{"formula": "orthorhombic bismuth oxyiodate (BiO(IO3))", "sg": "#29", "experiment": "optical gap = 3.27 eV (indirect, hydrothermal photocatalyst powder, UV-vis diffuse reflectance Tauc)", "xc": "r²SCAN+D4", "theoretical E_g [eV]": 2.9}
{"formula": "orthorhombic CsTe3TmZn", "sg": "#63", "experiment": "volume = 34.86 Å³/atom (153 K, diffraction)", "xc": "PBE+D3", "V/N [Å³ per atom]": 34}
{"formula": "orthorhombic GaGd4S9Sb", "sg": "#41", "experiment": "volume = 22.16 Å³/atom (293 K, diffraction)", "xc": "r²SCAN+rVV10", "V/N [Å³ per atom]": 22}
{"formula": "tetragonal In3Ru", "sg": "#136", "case": "on the r2SCAN structure", "xc": "HSE06 with spin-orbit coupling", "theoretical direct gap E_g^dir [eV]": 1.08}